Relaxed structures from a DFT study of Re on Si's site in Si2CN4 (Aea2)

They can include metastable forms and reference structures, such as a clean host or a free molecule. Learned potentials proposed many of the starting structures, and made any amorphous part.

A periodic cell (C12N48ReSi23, charge -1), relaxed in HSE06 with forces of up to 0.13 eV/Å left:
84
Lattice="10.9346 0 0 5.4673 -6.963 -7.2743 5.4673 6.963 -7.2743" pbc="T T T"
C 21.622 -0.156 -14.354
C 16.442 0.005 -14.31
N 13.873 -1.154 -11.87
N 19.326 -1.153 -11.928
C 13.596 0.017 -11.904
C 19.176 0.039 -11.919
N 13.317 1.181 -11.88
N 19.021 1.227 -11.862
Si 7.803 -4.149 -9.781
Si 13.172 -4.206 -9.692
Si 15.917 -2.871 -9.711
Si 10.473 -2.792 -9.709
Si 16.956 2.753 -9.7
Si 11.449 2.855 -9.699
Si 14.217 4.085 -9.703
Si 8.697 4.159 -9.626
N 10.821 -1.157 -9.485
C 16.374 -0.054 -9.467
C 10.943 0.034 -9.494
N 16.671 1.107 -9.466
N 11.058 1.227 -9.455
N 16.064 -1.209 -9.419
N 17.244 -3.737 -9.149
N 8.983 -3.199 -8.973
N 15.716 3.671 -8.951
N 11.687 -3.754 -8.936
N 14.471 -3.391 -8.866
N 7.517 3.126 -8.923
N 12.966 3.177 -8.942
N 10.236 3.806 -8.92
Re 5.59 -4.141 -7.388
N 13.469 -1.164 -7.44
Si 11.488 -4.125 -7.261
Si 8.708 -2.881 -7.295
Si 14.148 -2.718 -7.273
Si 7.697 2.764 -7.252
Si 13.139 2.823 -7.267
Si 15.917 4.064 -7.286
Si 10.404 4.156 -7.25
N 15.938 -5.949 -7.16
C 13.503 0.017 -7.226
N 8.4 -1.211 -7.121
C 8.269 -0.027 -7.067
N 11.175 -5.777 -7.045
N 8.155 1.168 -6.965
N 13.519 1.196 -6.992
N 5.483 5.624 -6.955
N 10.783 5.784 -6.98
N 7.482 -3.783 -6.56
N 14.382 3.779 -6.557
N 12.98 -3.726 -6.488
N 10.238 -3.206 -6.522
N 6.171 3.067 -6.522
N 11.625 3.18 -6.52
N 8.882 3.795 -6.525
N 15.605 -2.707 -6.387
Si 7.585 -4.118 -4.913
Si 8.749 4.178 -4.855
Si 14.252 4.178 -4.895
Si 13.149 -4.104 -4.824
Si 10.38 -2.843 -4.848
Si 6.036 2.835 -4.835
Si 11.503 2.817 -4.839
Si 4.895 -2.649 -4.718
N 10.738 -1.193 -4.616
C 10.947 -0.01 -4.616
N 11.157 1.173 -4.571
N 5.653 1.227 -4.532
C 5.444 0.066 -4.354
N 13.064 3.172 -4.181
N 11.614 -3.799 -4.09
N 6.118 -3.698 -4.084
N 8.871 -3.229 -4.103
N 5.232 -1.093 -4.117
N 7.546 3.21 -4.077
N 4.826 3.829 -4.117
N 10.26 3.79 -4.126
N 3.378 -3.12 -4.025
N 7.932 1.094 -2.285
N 2.734 1.177 -2.297
C 8.213 -0.068 -2.218
C 2.769 -0.013 -2.174
N 8.484 -1.232 -2.12
N 2.8 -1.204 -2.005

A periodic cell (C12N48ReSi23, charge -2, net moment 1 μB), relaxed in HSE06 with forces of up to 0.31 eV/Å left:
84
Lattice="10.9346 0 0 5.4673 -6.963 -7.2743 5.4673 6.963 -7.2743" pbc="T T T"
C 16.359 0.071 -14.332
C 10.961 -0.025 -13.901
N 19.284 -1.221 -11.854
C 19.092 -0.038 -11.88
C 13.722 0.075 -11.864
N 13.841 -1.124 -11.842
N 18.88 1.143 -11.85
N 13.622 1.267 -11.822
Si 13.111 -4.093 -9.694
Si 10.427 -2.769 -9.72
Si 11.481 2.878 -9.731
Si 16.932 2.87 -9.666
Si 8.754 4.171 -9.729
Si 14.199 4.193 -9.706
Si 7.777 -4.199 -9.594
Si 15.883 -2.813 -9.57
N 10.881 -1.14 -9.595
C 10.987 0.053 -9.557
N 11.095 1.245 -9.472
N 16.211 -1.127 -9.45
C 16.408 0.052 -9.427
N 16.6 1.24 -9.362
N 8.93 -3.052 -8.95
N 14.251 -3.061 -8.962
N 11.602 -3.746 -8.938
N 12.977 3.23 -8.942
N 7.52 3.255 -8.938
N 10.254 3.812 -8.941
N 15.703 3.835 -8.928
Re 16.917 -4.39 -7.963
Si 11.442 -4.087 -7.261
Si 14.166 -2.806 -7.256
Si 8.761 -2.739 -7.262
Si 13.113 2.837 -7.27
Si 7.689 2.909 -7.261
Si 10.417 4.201 -7.267
Si 15.851 4.203 -7.239
N 13.41 1.187 -7.077
N 10.809 5.838 -7.071
N 10.971 -5.697 -6.995
N 13.667 -1.194 -6.963
N 8.456 -1.075 -7.031
C 13.547 -0.005 -7.042
C 8.271 0.105 -7.044
N 8.1 1.293 -7.01
N 16.088 5.803 -6.929
N 7.587 -3.714 -6.575
N 15.675 -3.156 -6.602
N 12.966 -3.822 -6.516
N 10.304 -3.048 -6.511
N 6.166 3.226 -6.528
N 11.632 3.264 -6.483
N 14.355 3.726 -6.49
N 8.906 3.875 -6.494
N 5.799 -5.868 -6.346
Si 4.943 -2.857 -4.957
Si 7.674 -4.093 -4.938
Si 6.008 2.817 -4.867
Si 13.131 -4.168 -4.842
Si 10.421 -2.766 -4.82
N 11.043 1.217 -4.761
Si 11.454 2.859 -4.801
Si 14.18 4.099 -4.818
Si 8.746 4.207 -4.799
C 5.467 -0.014 -4.686
N 5.713 1.165 -4.687
N 5.222 -1.185 -4.641
C 10.931 0.034 -4.623
N 10.816 -1.153 -4.475
N 11.627 -3.765 -4.077
N 6.188 -3.718 -4.118
N 3.449 -3.234 -4.11
N 8.895 -3.126 -4.103
N 7.503 3.222 -4.101
N 4.774 3.75 -4.098
N 12.961 3.166 -4.023
N 10.244 3.81 -4.026
N 3.135 1.234 -2.4
C 3.021 0.041 -2.328
N 2.935 -1.157 -2.23
N 8.332 -1.143 -2.176
C 8.158 0.044 -2.196
N 7.943 1.222 -2.172
N 10.958 1.405 -1.77

A periodic cell (C12N48ReSi23, charge -3), relaxed in HSE06 with forces of up to 0.31 eV/Å left:
84
Lattice="10.9346 0 0 5.4673 -6.963 -7.2743 5.4673 6.963 -7.2743" pbc="T T T"
C 16.451 -0.059 -14.28
C 10.676 0.139 -14.14
C 13.605 -0.076 -11.974
N 13.532 1.119 -11.968
N 13.678 -1.277 -11.934
C 19.148 -0.007 -11.854
N 18.951 1.173 -11.851
N 19.319 -1.196 -11.788
N 11.713 3.1 -11.229
Si 13.077 -4.231 -9.785
N 16.009 -1.097 -9.843
Si 10.395 -2.903 -9.702
Si 15.788 -2.813 -9.721
Si 16.952 2.826 -9.695
Si 8.772 4.129 -9.672
Si 14.23 4.069 -9.673
Si 7.585 -4.123 -9.631
C 16.278 0.047 -9.649
Si 11.525 2.732 -9.599
N 10.831 -1.271 -9.502
N 16.527 1.216 -9.458
C 10.992 -0.088 -9.415
N 11.153 1.098 -9.284
N 14.19 -3.157 -9.141
N 11.586 -3.908 -8.967
N 17.052 -3.64 -9.003
N 8.898 -3.216 -8.932
N 13.044 3.095 -8.87
N 7.537 3.15 -8.948
N 10.276 3.715 -8.901
N 15.757 3.825 -8.933
Si 14.235 -2.771 -7.431
Si 11.547 -4.197 -7.265
N 13.472 -1.196 -7.278
Si 7.639 2.775 -7.279
Si 15.897 4.286 -7.252
Si 8.798 -2.845 -7.246
Si 13.193 2.781 -7.194
Si 10.406 4.085 -7.235
N 8.741 -1.133 -7.081
C 8.335 -0.007 -7.068
C 13.54 -0.017 -7.092
N 11.224 -5.848 -6.987
Re 5.644 -2.901 -7.026
N 5.763 -1.259 -6.99
N 7.985 1.143 -7.016
N 10.746 5.728 -6.975
N 5.352 5.852 -6.976
N 13.577 1.172 -6.858
N 5.121 -5.654 -6.738
N 13.068 -3.805 -6.554
N 6.123 3.171 -6.557
N 7.582 -3.676 -6.469
N 10.326 -3.256 -6.51
N 11.642 3.139 -6.496
N 8.877 3.719 -6.54
N 14.369 3.82 -6.5
Si 7.678 -4.178 -4.871
Si 13.23 -4.129 -4.869
Si 5.932 2.733 -4.911
Si 8.673 4.071 -4.87
Si 10.437 -2.88 -4.837
Si 11.458 2.793 -4.817
Si 14.192 4.133 -4.822
Si 5.087 -2.794 -4.735
N 5.509 1.122 -4.653
N 10.722 -1.223 -4.583
C 10.923 -0.041 -4.61
N 11.115 1.142 -4.591
C 5.424 -0.047 -4.367
N 7.457 3.046 -4.187
N 11.709 -3.762 -4.096
N 3.501 -3.215 -4.058
N 12.978 3.152 -4.086
N 4.767 3.722 -4.1
N 10.188 3.724 -4.149
N 8.961 -3.305 -4.049
N 5.316 -1.193 -4.02
N 8.299 -1.274 -2.186
C 8.163 -0.084 -2.236
N 8.009 1.105 -2.249
N 2.476 1.161 -2.159
N 2.904 -1.207 -2.104
C 2.689 -0.018 -2.149

A periodic cell (C12N48ReSi23, charge -4, net moment 1 μB), relaxed in HSE06 with forces of up to 0.12 eV/Å left:
84
Lattice="10.9346 0 0 5.4673 -6.963 -7.2743 5.4673 6.963 -7.2743" pbc="T T T"
C 11.071 -0.086 -14.298
C 16.379 -0.024 -14.289
N 13.65 -1.136 -11.986
C 13.592 0.066 -12.004
N 13.527 1.262 -11.977
N 19.273 -1.247 -11.822
C 19.113 -0.061 -11.841
N 18.944 1.13 -11.8
N 15.664 -3.006 -11.287
Si 13.13 -4.117 -9.675
Si 10.48 -2.822 -9.71
Si 11.49 2.828 -9.7
Si 14.183 4.141 -9.674
Si 8.794 4.186 -9.686
Si 7.805 -4.189 -9.55
Si 15.802 -2.611 -9.551
N 11.051 -1.219 -9.573
N 15.648 -0.85 -9.577
C 11.078 -0.021 -9.551
Si 16.95 2.902 -9.639
N 11.113 1.178 -9.492
C 16.17 0.21 -9.443
N 16.702 1.284 -9.265
N 11.595 -3.873 -8.927
N 9.001 -3.029 -8.938
N 14.168 -3.03 -8.921
N 12.984 3.165 -8.905
N 7.522 3.311 -8.918
N 10.268 3.739 -8.899
N 15.704 3.849 -8.916
Re 16.946 -4.118 -8.156
Si 8.779 -2.714 -7.272
Si 7.675 2.911 -7.257
Si 11.44 -4.178 -7.238
Si 14.149 -2.844 -7.218
Si 13.06 2.793 -7.186
Si 10.461 4.071 -7.186
Si 15.82 4.195 -7.213
N 6.094 -5.987 -7.148
N 8.71 -1.012 -7.058
C 8.349 0.126 -7.074
N 13.472 1.141 -7.064
N 10.796 5.752 -7.056
C 13.557 -0.051 -6.975
N 8.008 1.275 -7.05
N 11.027 -5.792 -6.925
N 13.639 -1.242 -6.842
N 15.974 5.787 -6.828
N 15.644 -3.227 -6.557
N 12.954 -3.873 -6.483
N 7.519 -3.513 -6.539
N 10.29 -3.153 -6.49
N 6.159 3.228 -6.519
N 14.348 3.685 -6.469
N 8.897 3.825 -6.485
N 11.629 3.174 -6.393
Si 7.647 -4.048 -4.966
Si 4.933 -2.88 -4.943
N 10.786 1.151 -4.939
Si 6.016 2.808 -4.861
Si 13.143 -4.19 -4.808
Si 10.411 -2.824 -4.812
Si 14.169 4.058 -4.802
Si 8.726 4.216 -4.812
C 5.485 -0.033 -4.679
C 10.791 -0.022 -4.704
N 5.718 1.149 -4.693
N 5.263 -1.208 -4.623
N 10.796 -1.212 -4.486
Si 11.359 2.661 -4.264
N 6.17 -3.755 -4.095
N 11.632 -3.792 -4.056
N 3.444 -3.23 -4.073
N 8.895 -3.189 -4.068
N 7.508 3.197 -4.085
N 4.793 3.739 -4.095
N 13.029 3.103 -3.998
N 11.235 2.031 -2.532
C 3.132 0.063 -2.269
N 3.258 1.249 -2.325
N 8.279 -1.19 -2.18
N 3.03 -1.143 -2.187
C 8.181 0.009 -2.197
N 8.051 1.199 -2.175

A periodic cell (C12N48ReSi23, charge -1, net moment 2 μB), relaxed in HSE06 with forces of up to 0.12 eV/Å left:
84
Lattice="10.9346 0 0 5.4673 -6.963 -7.2743 5.4673 6.963 -7.2743" pbc="T T T"
C 16.431 0.019 -14.313
N 19.298 -1.154 -11.892
C 13.598 0.03 -11.887
C 19.173 0.039 -11.937
N 13.279 1.186 -11.906
N 19.047 1.232 -11.937
N 13.921 -1.127 -11.811
Si 7.816 -4.249 -9.824
Si 13.162 -4.183 -9.667
Si 15.969 -2.945 -9.679
Si 10.425 -2.791 -9.695
Si 16.921 2.714 -9.688
Si 11.422 2.866 -9.683
Si 14.208 4.101 -9.691
Si 8.651 4.131 -9.601
N 10.734 -1.148 -9.458
C 16.446 -0.12 -9.455
C 10.907 0.037 -9.477
N 16.611 1.07 -9.468
N 16.282 -1.303 -9.39
N 11.077 1.224 -9.448
N 17.208 -4.011 -9.247
N 8.925 -3.225 -8.972
N 11.666 -3.728 -8.925
N 7.483 3.086 -8.902
N 12.935 3.222 -8.935
N 15.695 3.653 -8.943
N 10.196 3.795 -8.903
N 14.471 -3.369 -8.832
N 16.404 -5.969 -7.509
N 13.439 -1.112 -7.478
Re 5.611 -4.026 -7.373
Si 11.461 -4.11 -7.256
Si 8.686 -2.858 -7.301
Si 14.096 -2.658 -7.265
C 13.485 0.068 -7.251
Si 13.126 2.874 -7.264
Si 15.923 4.079 -7.282
C 5.48 6.8 -7.281
Si 7.677 2.768 -7.219
Si 10.374 4.168 -7.239
N 8.401 -1.19 -7.143
C 8.274 -0.007 -7.055
N 11.186 -5.766 -7.028
N 13.516 1.242 -7.013
N 5.536 5.611 -6.976
N 10.755 5.802 -7.003
N 8.171 1.184 -6.921
N 14.374 3.823 -6.56
N 7.44 -3.713 -6.525
N 12.943 -3.676 -6.478
N 10.198 -3.214 -6.514
N 6.145 3.046 -6.497
N 11.609 3.206 -6.516
N 8.856 3.82 -6.498
N 15.547 -2.648 -6.359
Si 7.556 -4.108 -4.885
Si 14.241 4.186 -4.893
Si 13.124 -4.105 -4.824
Si 10.36 -2.859 -4.836
Si 6.029 2.838 -4.807
Si 11.496 2.805 -4.84
Si 8.753 4.193 -4.819
Si 4.842 -2.635 -4.689
N 10.743 -1.22 -4.6
C 10.949 -0.034 -4.639
N 11.16 1.147 -4.642
N 5.694 1.227 -4.463
C 5.433 0.074 -4.311
N 13.07 3.147 -4.207
N 11.585 -3.839 -4.084
N 6.083 -3.682 -4.07
N 8.847 -3.229 -4.089
N 5.178 -1.081 -4.092
N 4.81 3.831 -4.104
N 10.258 3.767 -4.104
N 3.339 -3.131 -4
N 7.536 3.236 -4.05
N 2.919 1.12 -2.401
C 2.818 -0.059 -2.204
C 8.222 -0.042 -2.201
N 7.924 1.118 -2.233
N 8.51 -1.204 -2.134
N 2.735 -1.238 -1.973

A periodic cell (C12N48ReSi23, charge +3), relaxed in DD-RSH-CAM with forces of up to 0.29 eV/Å left:
84
Lattice="10.9346 0 0 5.4673 -6.963 -7.2743 5.4673 6.963 -7.2743" pbc="T T T"
C 10.914 -0.139 -14.333
C 16.395 -0.006 -14.329
N 13.477 1.171 -11.993
N 13.845 -1.181 -11.876
N 19.312 -1.164 -11.921
C 13.668 -0.011 -11.944
C 19.143 0.016 -11.928
N 18.989 1.198 -11.904
Si 7.801 -4.196 -9.77
Si 15.789 -2.703 -9.764
Si 13.142 -4.176 -9.698
Si 10.449 -2.796 -9.704
Si 11.452 2.808 -9.662
Si 16.947 2.821 -9.71
Si 8.722 4.138 -9.668
Si 14.199 4.155 -9.669
C 10.931 0.002 -9.46
C 16.436 0.012 -9.475
N 11.127 1.174 -9.469
N 16.632 1.172 -9.509
N 10.735 -1.174 -9.406
N 16.243 -1.171 -9.38
N 17.121 -3.71 -8.98
N 11.654 -3.762 -8.935
N 8.928 -3.218 -8.948
N 14.387 -3.215 -8.925
N 7.494 3.204 -8.923
N 12.96 3.209 -8.936
N 15.699 3.715 -8.932
N 10.229 3.769 -8.931
Re 5.976 -4.157 -7.286
Si 11.47 -4.177 -7.275
Si 14.08 -2.757 -7.302
Si 8.84 -2.744 -7.315
Si 7.683 2.798 -7.267
Si 13.109 2.829 -7.269
Si 15.853 3.978 -7.269
Si 10.398 4.156 -7.261
C 8.184 -0.016 -7.065
C 13.663 0.029 -7.062
N 8.046 1.157 -7.059
N 16.222 5.682 -7.055
N 5.625 -5.88 -7.027
N 11.118 -5.791 -7.04
N 8.301 -1.212 -7.03
N 13.867 -1.151 -7.032
N 13.47 1.193 -7.05
N 10.727 5.786 -7.025
N 12.974 -3.765 -6.51
N 7.521 -3.748 -6.49
N 10.252 -3.205 -6.508
N 15.662 -3.169 -6.462
N 6.172 3.138 -6.498
N 11.62 3.202 -6.505
N 14.36 3.741 -6.507
N 8.888 3.763 -6.515
Si 8.717 4.136 -4.86
Si 14.208 4.174 -4.851
Si 13.137 -4.142 -4.835
Si 10.417 -2.793 -4.838
Si 6.003 2.816 -4.819
Si 11.464 2.81 -4.846
Si 7.699 -4.165 -4.728
Si 4.933 -2.762 -4.716
N 10.733 -1.155 -4.652
N 5.34 -1.168 -4.639
C 5.483 0.02 -4.61
C 10.925 0.019 -4.625
N 5.627 1.193 -4.55
N 11.117 1.195 -4.549
N 6.16 -3.775 -4.079
N 11.639 -3.743 -4.089
N 3.423 -3.182 -4.067
N 8.909 -3.188 -4.07
N 7.509 3.194 -4.081
N 12.989 3.196 -4.101
N 4.78 3.788 -4.091
N 10.235 3.785 -4.102
N 2.919 -1.167 -2.196
C 2.697 -0.01 -2.172
C 8.24 -0.001 -2.189
N 8.06 1.177 -2.173
N 8.443 -1.173 -2.147
N 2.447 1.168 -2.081

A periodic cell (C12N48ReSi23, charge +2, net moment 1 μB), relaxed in DD-RSH-CAM with forces of up to 0.20 eV/Å left:
84
Lattice="10.9346 0 0 5.4673 -6.963 -7.2743 5.4673 6.963 -7.2743" pbc="T T T"
C 10.821 -0.16 -14.376
C 16.408 0.009 -14.338
N 13.46 1.173 -11.977
N 13.878 -1.171 -11.854
N 19.333 -1.169 -11.92
C 13.676 -0.003 -11.927
C 19.152 0.01 -11.927
N 18.982 1.189 -11.901
Si 7.78 -4.181 -9.745
Si 13.155 -4.168 -9.688
Si 10.448 -2.795 -9.697
Si 15.841 -2.761 -9.734
Si 11.465 2.818 -9.674
Si 16.955 2.798 -9.703
Si 8.724 4.136 -9.66
Si 14.218 4.152 -9.671
C 10.948 0.009 -9.476
C 16.448 -0.015 -9.473
N 16.651 1.148 -9.508
N 11.153 1.181 -9.475
N 10.743 -1.165 -9.435
N 16.249 -1.194 -9.384
N 17.145 -3.75 -8.994
N 11.665 -3.747 -8.929
N 8.934 -3.205 -8.942
N 14.411 -3.239 -8.91
N 7.5 3.196 -8.915
N 12.965 3.23 -8.935
N 15.708 3.69 -8.925
N 10.235 3.764 -8.927
Re 5.935 -4.194 -7.256
Si 11.477 -4.154 -7.267
Si 8.812 -2.754 -7.296
Si 14.112 -2.752 -7.287
Si 7.698 2.806 -7.255
Si 13.119 2.841 -7.269
Si 15.875 3.978 -7.262
Si 10.408 4.164 -7.261
N 16.274 -5.9 -7.166
N 13.764 -1.148 -7.101
C 8.235 0.008 -7.063
C 13.62 0.037 -7.096
N 13.476 1.211 -7.053
N 11.122 -5.776 -7.037
N 8.358 -1.181 -7.04
N 8.102 1.185 -7.042
N 5.34 5.644 -7.035
N 10.753 5.797 -7.048
N 12.979 -3.757 -6.502
N 7.54 -3.725 -6.499
N 10.255 -3.194 -6.504
N 6.182 3.111 -6.491
N 11.631 3.215 -6.502
N 14.374 3.741 -6.506
N 8.897 3.788 -6.508
N 15.646 -3.096 -6.448
Si 7.703 -4.151 -4.774
Si 13.144 -4.145 -4.833
Si 10.425 -2.8 -4.834
Si 6.021 2.811 -4.81
Si 11.481 2.814 -4.844
Si 8.738 4.15 -4.844
Si 14.223 4.164 -4.848
Si 4.924 -2.764 -4.732
N 5.3 -1.161 -4.557
N 10.754 -1.163 -4.63
C 5.478 0.02 -4.563
C 10.947 0.012 -4.626
N 11.14 1.189 -4.575
N 5.654 1.191 -4.527
N 6.166 -3.768 -4.09
N 11.643 -3.757 -4.083
N 3.423 -3.192 -4.053
N 8.917 -3.191 -4.069
N 7.525 3.205 -4.073
N 13.004 3.194 -4.099
N 4.794 3.783 -4.087
N 10.252 3.777 -4.094
N 2.917 -1.177 -2.177
C 2.722 -0.011 -2.169
C 8.249 -0.003 -2.195
N 8.017 1.165 -2.195
N 8.496 -1.168 -2.146
N 2.505 1.169 -2.098

A periodic cell (C12N48ReSi23, charge +1, net moment 2 μB), relaxed in DD-RSH-CAM with forces of up to 0.28 eV/Å left:
84
Lattice="10.9346 0 0 5.4673 -6.963 -7.2743 5.4673 6.963 -7.2743" pbc="T T T"
C 10.819 -0.213 -14.297
C 16.397 0.01 -14.347
N 13.875 -1.157 -11.892
N 19.361 -1.165 -11.943
C 13.664 0.015 -11.911
C 19.154 0.01 -11.937
N 13.441 1.188 -11.896
N 18.953 1.184 -11.896
Si 13.167 -4.159 -9.685
Si 7.745 -4.14 -9.736
Si 10.45 -2.797 -9.705
Si 15.865 -2.778 -9.73
Si 11.456 2.834 -9.689
Si 16.951 2.801 -9.706
Si 14.214 4.146 -9.675
Si 8.711 4.151 -9.659
N 10.76 -1.158 -9.479
C 10.948 0.019 -9.498
C 16.409 -0.001 -9.495
N 11.137 1.195 -9.476
N 16.653 1.159 -9.504
N 16.164 -1.166 -9.437
N 17.16 -3.696 -9.025
N 11.674 -3.739 -8.932
N 14.423 -3.251 -8.899
N 8.95 -3.207 -8.949
N 7.495 3.196 -8.915
N 12.955 3.232 -8.938
N 15.7 3.683 -8.93
N 10.226 3.775 -8.931
Re 5.877 -4.25 -7.258
Si 11.478 -4.148 -7.27
Si 8.787 -2.812 -7.288
Si 14.121 -2.759 -7.275
Si 7.699 2.78 -7.261
Si 13.11 2.842 -7.275
Si 15.881 3.961 -7.264
Si 10.395 4.164 -7.266
N 11.126 -5.778 -7.058
N 8.388 -1.202 -7.059
N 13.707 -1.155 -7.135
C 8.25 -0.018 -7.083
C 13.58 0.03 -7.116
N 8.111 1.162 -7.063
N 13.446 1.208 -7.058
N 5.301 -5.966 -7
N 5.377 5.583 -7.003
N 10.73 5.8 -7.046
N 7.561 -3.764 -6.5
N 12.976 -3.765 -6.5
N 10.264 -3.193 -6.506
N 6.178 3.064 -6.497
N 11.624 3.226 -6.508
N 14.374 3.726 -6.512
N 8.89 3.775 -6.511
N 15.634 -3.04 -6.441
Si 14.229 4.157 -4.858
Si 7.689 -4.127 -4.805
Si 13.141 -4.141 -4.832
Si 10.417 -2.796 -4.839
Si 6.032 2.807 -4.809
Si 11.482 2.828 -4.846
Si 8.739 4.165 -4.85
Si 4.912 -2.747 -4.747
N 10.743 -1.155 -4.63
C 10.946 0.019 -4.638
N 11.15 1.194 -4.602
N 5.246 -1.139 -4.479
C 5.473 0.03 -4.51
N 5.697 1.193 -4.488
N 6.159 -3.74 -4.094
N 11.64 -3.748 -4.084
N 8.915 -3.184 -4.071
N 7.531 3.219 -4.07
N 13.007 3.203 -4.113
N 4.801 3.781 -4.098
N 10.248 3.786 -4.105
N 3.413 -3.187 -4.05
N 2.889 -1.169 -2.164
C 2.708 0.005 -2.182
C 8.251 -0.003 -2.199
N 8.027 1.167 -2.205
N 8.487 -1.17 -2.145
N 2.506 1.186 -2.141

A periodic cell (C12N48ReSi23, net moment 1 μB), relaxed in DD-RSH-CAM with forces of up to 0.16 eV/Å left:
84
Lattice="10.9346 0 0 5.4673 -6.963 -7.2743 5.4673 6.963 -7.2743" pbc="T T T"
C 16.392 0.019 -14.357
N 19.355 -1.17 -11.953
N 13.879 -1.14 -11.885
C 13.653 0.031 -11.916
C 19.147 0.005 -11.946
N 13.419 1.201 -11.907
N 18.94 1.178 -11.899
Si 7.731 -4.147 -9.726
Si 13.165 -4.144 -9.691
Si 10.443 -2.801 -9.713
Si 15.89 -2.837 -9.698
Si 11.448 2.841 -9.702
Si 16.936 2.776 -9.701
Si 14.208 4.148 -9.678
Si 8.692 4.141 -9.648
N 10.77 -1.157 -9.516
C 10.949 0.02 -9.523
C 16.412 -0.034 -9.488
N 16.629 1.136 -9.502
N 11.127 1.198 -9.49
N 16.192 -1.201 -9.43
N 17.158 -3.774 -9.038
N 8.949 -3.199 -8.96
N 11.667 -3.738 -8.935
N 14.4 -3.231 -8.91
N 7.482 3.174 -8.911
N 12.942 3.241 -8.939
N 15.688 3.671 -8.931
N 10.215 3.771 -8.928
Si 11.476 -4.134 -7.27
Si 8.78 -2.802 -7.298
Si 14.131 -2.749 -7.275
Si 7.69 2.788 -7.252
Si 13.094 2.842 -7.277
Si 15.876 3.97 -7.263
Si 10.382 4.17 -7.265
N 16.04 -6.01 -7.152
Re 5.836 -4.284 -7.196
N 13.624 -1.156 -7.18
N 11.12 -5.769 -7.063
N 8.461 -1.164 -7.103
C 8.292 0.011 -7.087
C 13.528 0.028 -7.141
N 13.416 1.208 -7.064
N 10.728 5.808 -7.062
C 16.188 6.73 -7.073
N 8.136 1.189 -7.029
N 5.39 5.562 -6.965
N 12.971 -3.76 -6.502
N 7.577 -3.714 -6.506
N 10.268 -3.177 -6.51
N 6.165 3.046 -6.502
N 11.611 3.236 -6.507
N 14.361 3.72 -6.519
N 8.874 3.801 -6.51
N 15.6 -2.978 -6.419
Si 14.222 4.147 -4.865
Si 7.676 -4.104 -4.843
Si 13.133 -4.143 -4.837
Si 10.411 -2.801 -4.838
Si 6.026 2.805 -4.814
Si 11.476 2.836 -4.841
Si 8.74 4.182 -4.84
Si 4.88 -2.738 -4.748
N 10.747 -1.16 -4.615
C 10.946 0.016 -4.64
N 11.145 1.191 -4.622
C 5.451 0.032 -4.475
N 5.702 1.192 -4.482
N 5.198 -1.13 -4.406
N 11.629 -3.764 -4.083
N 6.147 -3.724 -4.102
N 8.909 -3.181 -4.069
N 7.522 3.23 -4.078
N 13.006 3.196 -4.116
N 4.793 3.777 -4.105
N 10.242 3.782 -4.099
N 3.391 -3.196 -4.032
C 2.735 -0.008 -2.193
C 8.246 0.004 -2.206
N 2.603 1.178 -2.2
N 8.012 1.172 -2.228
N 2.857 -1.193 -2.133
N 8.482 -1.164 -2.143

A periodic cell (C12N48ReSi23, charge -2, net moment 1 μB), relaxed in DD-RSH-CAM with forces of up to 0.21 eV/Å left:
84
Lattice="10.9346 0 0 5.4673 -6.963 -7.2743 5.4673 6.963 -7.2743" pbc="T T T"
C 16.368 0.055 -14.351
C 10.976 -0.054 -13.932
N 19.312 -1.195 -11.877
N 13.855 -1.119 -11.883
C 19.101 -0.022 -11.903
C 13.712 0.07 -11.893
N 18.87 1.148 -11.881
N 13.589 1.252 -11.847
Si 13.11 -4.098 -9.685
Si 10.428 -2.771 -9.707
Si 11.489 2.873 -9.723
Si 16.936 2.874 -9.662
Si 8.76 4.156 -9.71
Si 14.204 4.194 -9.69
Si 7.777 -4.196 -9.593
Si 15.858 -2.784 -9.579
N 10.84 -1.134 -9.578
C 10.992 0.047 -9.559
N 16.145 -1.096 -9.487
C 16.384 0.067 -9.464
N 11.145 1.228 -9.498
N 16.617 1.238 -9.408
N 11.612 -3.73 -8.923
N 8.947 -3.094 -8.928
N 14.253 -3.082 -8.944
N 7.512 3.263 -8.92
N 12.967 3.26 -8.92
N 10.249 3.772 -8.919
N 15.698 3.809 -8.911
Re 16.91 -4.35 -7.954
Si 11.454 -4.097 -7.254
Si 13.112 2.847 -7.254
Si 7.681 2.883 -7.252
Si 10.407 4.188 -7.254
Si 8.77 -2.755 -7.248
Si 14.165 -2.79 -7.247
Si 15.854 4.182 -7.227
N 8.503 -1.079 -7.065
C 13.549 0.013 -7.064
C 8.283 0.086 -7.071
N 13.388 1.196 -7.085
N 10.757 5.835 -7.083
N 11.043 -5.727 -7.029
N 13.694 -1.164 -7.006
N 8.076 1.262 -7.04
N 16.112 5.77 -6.931
N 15.655 -3.15 -6.572
N 12.957 -3.78 -6.496
N 7.584 -3.684 -6.543
N 10.297 -3.096 -6.494
N 6.165 3.206 -6.511
N 11.635 3.278 -6.464
N 14.359 3.717 -6.47
N 8.905 3.832 -6.482
N 5.809 -5.905 -6.397
Si 7.675 -4.089 -4.919
Si 4.941 -2.845 -4.938
Si 13.136 -4.155 -4.833
Si 10.418 -2.767 -4.815
Si 6.006 2.814 -4.85
Si 11.459 2.87 -4.786
Si 14.185 4.118 -4.808
Si 8.738 4.205 -4.801
C 5.465 -0.007 -4.668
N 5.712 1.164 -4.658
N 11.1 1.218 -4.731
N 5.221 -1.171 -4.636
C 10.937 0.044 -4.639
N 10.776 -1.135 -4.537
N 6.192 -3.701 -4.103
N 11.644 -3.727 -4.061
N 3.457 -3.245 -4.087
N 8.91 -3.15 -4.078
N 7.495 3.237 -4.084
N 4.771 3.747 -4.083
N 12.958 3.204 -4.006
N 10.228 3.8 -4.02
N 3.058 1.21 -2.402
C 2.995 0.024 -2.328
N 2.965 -1.169 -2.234
N 8.375 -1.128 -2.2
C 8.174 0.046 -2.213
N 7.936 1.214 -2.191
N 10.924 1.486 -1.768
